First-principles data

ZnAgCaSi2 in I-4m2, No. 119 / WC / electronic density of states near the Fermi level (within about 0.2 eV): 0.206 states/eV per atom
Lu4CGa2 in I4/mmm, No. 139 / HSE06 hybrid DFT / theoretical E_g: 0.00 eV
AlGa5N5As in P-6m2 / r2SCAN+D3(BJ) / strong optical absorption onset E_onset at 10 μm⁻¹: 2.494 eV / reflectance R at λ = 589 nm: 26.17 % / index of refraction at 589 nm: 3.052 / extinction coefficient k at 589 nm: 0.342 / index of refraction at 193 nm: 2.501 / extinction coefficient k at 193 nm: 2.109
Cd2HgO3 in C2/m, on the lattice of Mg2HgO3 / DFT (PBEsol) / theoretical E_g: 0.00 eV
C3H6N10O3 in P1, at 4 GPa / DD-r2SCANH / theoretical E_g: 2.99 eV
InVSbF6 in P3, No. 143, ↑↑↓ / PBEsol+SOC / maximum site-projected spin moment: 2.577 μB / magnitude of the largest atomic orbital magnetic moment: 0.056 μB / energy relative to the ferromagnetically initialized solution: -0.034 meV per V atom
Cu3NiO6 in Cmmm, No. 65 / r2SCAN meta-GGA / a-axis lattice constant: 7.137 angstrom / unit-cell parameter b: 9.493 angstrom / lattice parameter c: 2.876 angstrom / density ρ: 5.885 g/cc / average nearest-neighbour interatomic distance: 1.847 angstrom
Ag2S3 in Immm / r2SCAN meta-GGA / atomic volume: 19.4 Å3/atom
SbNiF6 in R-3, No. 148, at p = 1.5 GPa / r2SCAN meta-GGA / atomic volume: 12.9 Å3/atom
CuIrS4 in P2/m, No. 10 / DFT (PBEsol) / atomic volume: 17.0 Å3/atom
GaGeS3 in P-31m, No. 162 / PET-OMAD-S+D3(BJ) (machine-learned potential) / atomic volume: 19.2 Å3/atom
MoCrSm2O8 in I-4m2, No. 119, uniaxially strained by +4.5% along [001], zero transverse strain / HSE06 hybrid DFT / total magnetic moment per atom: 1.00 μB per atom
Sn2TiLiO6 in I4/m, No. 87 / r2SCAN meta-GGA / atomic volume: 11.3 Å3/atom
SrCa2Pd9 in R-3m / MACE-MPA-0 (machine-learned potential) / bulk modulus B_0: 91 GPa
AlLuCl6 in C2, No. 5 / PBEsol0 / theoretical E_g: 6.83 eV
VMnIrNi in Pmmm / WC (remark: doubtful) / ΔE_f: -0.32 eV per atom
ScYLi2Te4 in P-1, No. 2 / SevenNet-l3i5 (machine-learned potential) / transverse wave speed c_T in a polycrystalline solid: 2.015 km/s / θ_D from elastic constants: 222.4 K
FeCaSrH6 in F-43m, No. 216 / r2SCAN meta-GGA / electron band mass: 1.13 m_0
Cd2NF in Fd-3m, No. 227 / HSE12s / theoretical E_g: 0.00 eV; vs experiment: Cd2NF (alloy, Fm-3m): optical gap = 2.48 eV (298 K, UV-vis diffuse reflectance)
Al5Ni2PtCo2 in Amm2, No. 38 / PET-OMat-S (machine-learned potential) / ΔE_f: -0.67 eV per atom
Sn8PdNi in C222, No. 21 / DFT-LDA (remark: doubtful) / electronic density of states near the Fermi level (within about 0.2 eV): 0.360 states/eV per atom
Ni2Pb3O5 in Cmmm, No. 65 / r2SCAN meta-GGA / ΔE_f: -0.99 eV per atom
Sn2NiPd4Ag in Amm2, No. 38 / DFT (PBEsol) / electronic density of states near the Fermi level (within about 0.2 eV): 0.457 states/eV per atom
Ir6TiZr in Fm-3m, No. 225, +0.8% [001] uniaxial strain / DFT (PBEsol) / theoretical E_g: 0.00 eV